DFT results

Task: estimate the r2SCAN+D3(BJ) result for L-Mg₂NF.
Answer: theoretical energy gap 2.93 eV

Task: estimate the PBEsol result for the (101) surface plane of Ti₅ZnSb₂ [I4/mcm] (slab thickness = 4.6 Å).
Answer: theoretical energy gap 0.00 eV

Task: estimate the LDA result for the (110) surface of Ti3Nb2Ru5 [P4/mmm] (6.5 Å film).
Answer: theoretical energy gap 0.00 eV

Q: What does r2SCAN give for a thin (110)-oriented layer of Nb₄W₃Mo₄ (thickness ≈ 9 Å, indices referred to the ordered cell, Ta substituted for the outermost W)?
A: The theoretical energy gap is 0.00 eV.

Task: estimate the HSE06 result for Bi₂C₃N₆ [R-3c].
Answer: theoretical energy gap 2.96 eV

Task: estimate the PBEsol result for Ca₂AgSbS₄ [P2/m].
Answer: theoretical energy gap 0.85 eV

Q: What does HSE06 give for Cs2Rb2K4Pd3PtTe8 [P1]?
A: The theoretical energy gap is 1.21 eV.

Task: estimate the LDA result for Li₃Tl₂Br₅ [C2/m].
Answer: theoretical energy gap 3.00 eV

Q: What does HSE06 give for the (100) surface of V2WSi2 [P4/mbm] (19.3 Å film)?
A: The theoretical energy gap is 0.00 eV.

Task: estimate the PBEsol+SOC result for Mn2IrAl [F-43m].
Answer: theoretical energy gap 0.00 eV

Task: estimate the HSE06 result for the (100) surface of Ca2CuO3 [Immm] (8.1 Å film).
Answer: theoretical energy gap 0.00 eV
In the lab, bulk Ca2CuO3 (Immm) shows a band gap of 1.7 eV (electron spectroscopy).

Task: estimate the HSEsol result for antiperovskite Ti₃TlC.
Answer: theoretical energy gap 0.00 eV

Q: What does HSE06 give for the (10-10) surface of Y3RhGa3Sn2 [P-62m] (12.4 Å film)?
A: The theoretical energy gap is 0.00 eV.

Q: What does r2SCAN give for a thin (110)-oriented layer of Sc₂RuSn (thickness ≈ 9 Å, indices referred to the ordered cell, Fe substituted for the outermost Ru)?
A: The theoretical energy gap is 0.00 eV.

Task: estimate the HSE06 result for the (10-10) surface plane of TiNbGe [P-62m] (slab thickness = 5.9 Å).
Answer: theoretical energy gap 0.00 eV

Task: estimate the HSE06 result for a thin (10-10)-oriented layer of Ag₅Al (approximately 9 Å in thickness, {11-20}-oriented in the parent hexagonal frame, copper in place of the outermost silver).
Answer: theoretical energy gap 0.00 eV

Q: What does PBEsol give for Cd₂GeSe₄ [I-42m]?
A: The theoretical energy gap is 1.30 eV.

Task: estimate the HSE06 result for LiBa₂AlS₄ [P2₁/m].
Answer: theoretical energy gap 3.21 eV

Q: What does r2SCAN give for HfTaSe₂Te₂ [Cm]?
A: The theoretical energy gap is 0.00 eV.

Q: What does HSE06 give for the (101) surface plane of Zr₅Ga₃ [I4/mcm] (slab thickness = 11.9 Å)?
A: The theoretical energy gap is 0.00 eV.
Experiment gives bulk Zr5Ga3 (D8_8 (Mn5Si3 type), P63/mcm) a band gap of 0 eV (a metal, no gap).

Task: estimate the PBEsol+DMFT result for WTiSiGe₃ [C2].
Answer: theoretical energy gap 0.00 eV

Q: What does PBEsol+DMFT give for a thin (0001)-oriented layer of Ti₆Al₂O (thickness ≈ 9 Å, indices referred to the ordered cell, Zr substituted for the outermost Ti)?
A: The theoretical energy gap is 0.00 eV.

Q: What does HSE06+D3 give for a sheet of Mo2SSe2Te [Cm] (3 layers)?
A: The theoretical energy gap is 1.33 eV.

Q: What does HSE06 give for the (100) surface of HfAu5 [C2/m] (17.6 Å film)?
A: The theoretical energy gap is 0.00 eV.

Q: What does HSE06 give for a (110) film of MgIr8 (about 12 Å thick ({100} on the underlying cubic axes), with Pt for the outermost Ir)?
A: The theoretical energy gap is 0.00 eV.

Q: What does HSE06 give for the (11-20) surface plane of Ti₂VMoC₄ [R3m] (slab thickness = 7.5 Å)?
A: The theoretical energy gap is 0.00 eV.

Q: What does HSE06 give for a thin (010)-oriented layer of TiNiCu₂ (roughly 8 angstroms thick, using the ordered phase's crystallographic axes)?
A: The theoretical energy gap is 0.00 eV.

Q: What does r2SCAN+D3(BJ) give for the (100) surface plane of VAlO₃ [P2₁/m] (slab thickness = 19.6 Å) (remark: not the ground state)?
A: The theoretical energy gap is 0.85 eV.

Q: What does rVV10 give for InSnSb [P3m1]?
A: The theoretical energy gap is 0.00 eV.

Q: What does HSE06 give for the (111) surface plane of Nb [Fd-3m] (slab thickness = 15.4 Å)?
A: The theoretical energy gap is 0.00 eV.
In the lab, bulk Nb (phase not stated) shows a band gap of 0 eV (a metal, no gap).

Q: What does EV93 give for the (100) surface plane of WSi₂C₃ [Imm2] (slab thickness = 9.1 Å)?
A: The theoretical energy gap is 0.00 eV.

Task: estimate the LDA result for the (110) surface of Zr2TiAu [P4/mmm] (8.8 Å film).
Answer: theoretical energy gap 0.00 eV